Fe4OF6 (P42/nmc) by HSE06 -> theoretical least direct gap 3.11 eV
AgMg2F5 (Cmcm) by r²SCAN -> theoretical least direct gap 2.78 eV
Li2SnCl6 (P-31m) by HSE06 -> theoretical least direct gap 4.32 eV, theoretical band gap with spin-orbit coupling 4.31 eV, theoretical least direct gap with spin-orbit coupling 4.31 eV
Ca3V2O8 (calcium orthovanadate) (R-3m) by GW (G0W0@r2SCAN) -> theoretical least direct gap 6.10 eV, quasiparticle weight at valence top 0.76, quasiparticle weight at conduction bottom 0.76; vs experimental value: Ca3V2O8 (R3c): optical gap 3.55 eV (powder, UV-vis diffuse reflectance onset)
Rb3LiTh2S6 (C2/m) by HSE06 -> theoretical least direct gap 3.82 eV, theoretical band gap with spin-orbit coupling 3.76 eV, theoretical least direct gap with spin-orbit coupling 3.78 eV
MgHfN2 (I41/amd) by r²SCAN -> theoretical least direct gap 1.19 eV, theoretical band gap with spin-orbit coupling 1.13 eV
Mn3V(PO4)4 (Pm) by r2SCAN+U -> theoretical least direct gap 0.37 eV
Tl5CmS4 (C2/m) by HSE06 -> theoretical least direct gap 1.02 eV, theoretical band gap with spin-orbit coupling 0.81 eV
Rb6HgS4 (P63mc) by HSE06 -> theoretical least direct gap 2.55 eV, theoretical band gap with spin-orbit coupling 2.52 eV, theoretical least direct gap with spin-orbit coupling 2.52 eV
LiLa2Fe2Po2O12 (P3) by HSE06 -> theoretical least direct gap 1.11 eV, theoretical band gap with spin-orbit coupling 0.99 eV
RbKPoSe4 (Cm) by r2SCAN+rVV10 -> theoretical least direct gap 1.28 eV, theoretical band gap with spin-orbit coupling 0.96 eV
Ba4CoRe2O12 (R-3m) by HSE06 -> theoretical least direct gap 2.56 eV, theoretical band gap with spin-orbit coupling 2.47 eV
TlCoAsCl6 (P312) by HSE06 -> theoretical least direct gap 3.62 eV, theoretical band gap with spin-orbit coupling 3.31 eV
Na2Si2S5 (Cmcm) by HSE06 -> theoretical least direct gap 4.59 eV, theoretical band gap with spin-orbit coupling 4.55 eV
K2Ag2SnTe4 (Fmm2) by HSE06 -> theoretical least direct gap 0.99 eV, theoretical band gap with spin-orbit coupling 0.99 eV, theoretical least direct gap with spin-orbit coupling 0.99 eV
NaMnPuCl6 (P-31c) by HSE06 -> theoretical least direct gap 3.65 eV
SrTe2O5 (P21/c) by HSE06 -> theoretical least direct gap 4.89 eV, theoretical band gap with spin-orbit coupling 4.88 eV, theoretical least direct gap with spin-orbit coupling 4.88 eV
CsWF7 (cesium heptafluorotungstate(VI)) (Pa-3) by r²SCAN -> theoretical least direct gap 4.99 eV, theoretical band gap with spin-orbit coupling 4.88 eV
Tl2V3Br8 (C2/m) by HSE06 -> theoretical least direct gap 3.39 eV, theoretical band gap with spin-orbit coupling 3.24 eV
K2PtH6 (Fm-3m) by GW (G0W0@r2SCAN) -> theoretical least direct gap 6.84 eV, quasiparticle weight at valence top 0.81, quasiparticle weight at conduction bottom 0.85, theoretical band gap with spin-orbit coupling 6.51 eV, theoretical least direct gap with spin-orbit coupling 6.68 eV
RbTlAu2I4 (I222) by r2SCAN+rVV10 -> theoretical least direct gap 2.85 eV, theoretical band gap with spin-orbit coupling 2.22 eV
Ge2OF4 (Cc) by r2SCAN+rVV10 -> theoretical least direct gap 4.51 eV
C13H9CdN5S5 (P-1) by HSE06 -> theoretical least direct gap 3.26 eV, theoretical band gap with spin-orbit coupling 3.25 eV
Ba4SbAsBr2 (P2/m) by r2SCAN+rVV10 -> theoretical least direct gap 1.07 eV, theoretical band gap with spin-orbit coupling 0.99 eV
HfCoCuSn (F-43m) by r²SCAN -> theoretical least direct gap 0.26 eV, theoretical band gap with spin-orbit coupling 0.07 eV
AlSCl (C2/m) by HSE06 -> theoretical least direct gap 4.99 eV, theoretical band gap with spin-orbit coupling 4.89 eV
Sm3Au3Bi4 (I-43d) by HSE06 (remark: 4f levels left out) -> theoretical least direct gap 0.85 eV
Zn2GeTe4 (I-42m) by GW (G0W0@r2SCAN) -> theoretical least direct gap 1.80 eV, quasiparticle weight at valence top 0.77, quasiparticle weight at conduction bottom 0.78, theoretical band gap with spin-orbit coupling 1.13 eV, theoretical least direct gap with spin-orbit coupling 1.54 eV
Ca3BiBr3 (Pm-3m) by r2SCAN+rVV10 -> theoretical least direct gap 1.91 eV, theoretical band gap with spin-orbit coupling 1.41 eV
BaAl4Sb2O12 (I4/m) by HSE06 -> theoretical least direct gap 5.46 eV, theoretical band gap with spin-orbit coupling 5.46 eV, theoretical least direct gap with spin-orbit coupling 5.46 eV
CrAsS (P213) by HSE06 -> theoretical least direct gap 2.17 eV
PbY2I2 (R-3m) by HSE06 -> theoretical least direct gap 0.99 eV, theoretical band gap with spin-orbit coupling 0.00 eV